We ran PBE+D3(BJ) on α-tin(II) oxide (space group P4/nmm) and found that its mean atomic volume is 18 Å³/atom. Measurements on SnO (P4/nmm) find a volume of 18.13 Å³/atom (296 K, diffraction).
We ran DFT (PBE) on chalcopyrite copper indium disulfide (space group I-42d) and found that its mean atomic volume is 22 Å³/atom. Measurements on it find a volume of 21.04 Å³/atom (diffraction).